Computed values

crystal  symmetry  system  method  remark  result  measured
Fe3NiAs4  Pm  -  r²SCAN  -  bulk modulus 101 GPa  -
ZnAlON  Pmc2$_{1}$  -  r²SCAN  -  density 4.61 g/cm³; energy above competing phases -10 meV/atom; cohesive energy 4.87 eV/atom  -
LaPd$_{2}$Ga$_{3}$  P6/mmm  -  r2SCAN, with independent particles  -  film's extinction coefficient k at 193 nm 2.16; film's refractive index n at 193 nm 1.52  -
NbMo$_{3}$  Immm  -  r²SCAN  -  volume 16.2 Å³/atom  -
manganese titanate-II  -  -  derived from Berry phases for the Born charges (r2SCAN+U)  -  largest principal Born charge of Ti 6.00 e  -
Cd4ZnTe5  I-4  temperature: 300, mass of: Te, mass: 32.1  Boltzmann equation in r2SCAN, with Te's mass set to 32.1  -  share of the heat-carrying phonons' scattering that is by four-phonon collisions at 300 K by the Boltzmann equation in r2SCAN, with one element's mass changed 26.6 %; free path beyond which half of the heat is carried at 300 K by the Boltzmann equation in r2SCAN, with one element's mass changed 281.1 nm; lattice thermal conductivity along a at 300 K by the Boltzmann equation in r2SCAN, with one element's mass changed 6.54 W/(m K); lattice thermal conductivity along b at 300 K by the Boltzmann equation in r2SCAN, with one element's mass changed 6.54 W/(m K); lattice thermal conductivity along c at 300 K by the Boltzmann equation in r2SCAN, with one element's mass changed 5.96 W/(m K)  -
Y$_{3}$Au$_{4}$Zn$_{2}$  Imm2  -  r²SCAN  -  net magnetic moment 0.00 μB/atom  -
Bi$_{4}$Te$_{3}$S$_{3}$  R3m  -  HSE06  -  computed least direct gap 0.73 eV  Bi2Te1.5S1.5 (alloy, R-3m): band gap = 0.2 eV (ARPES at 10-80 K)
BaGa4O7  Pnma  -  r²SCAN  -  net magnetic moment 0.00 μB/atom  -
(10$\bar{1}$0) Zr$_{3}$N$_{2}$ surface  R$\bar{3}$c  -  r²SCAN  -  work function 3.29 eV  -
Na2Y2B2TeO10  P21/c  -  r2SCAN+rVV10  -  bulk modulus 108 GPa  -
CaNiGe2O6  C2/c  -  Boltzmann equation in r2SCAN+U  without scattering by spins  ratio of the best direction's lattice thermal conductivity to the worst's at 300 K by the Boltzmann equation in r2SCAN+U 1.60; lattice thermal conductivity in its worst direction at 300 K by the Boltzmann equation in r2SCAN+U 4.61 W/(m K); mean lattice thermal conductivity at 300 K by the Boltzmann equation in r2SCAN+U 5.78 W/(m K); mean lattice thermal conductivity in r2SCAN+U at 300 K in grains of 50 nm 3.6 W/(m K)  -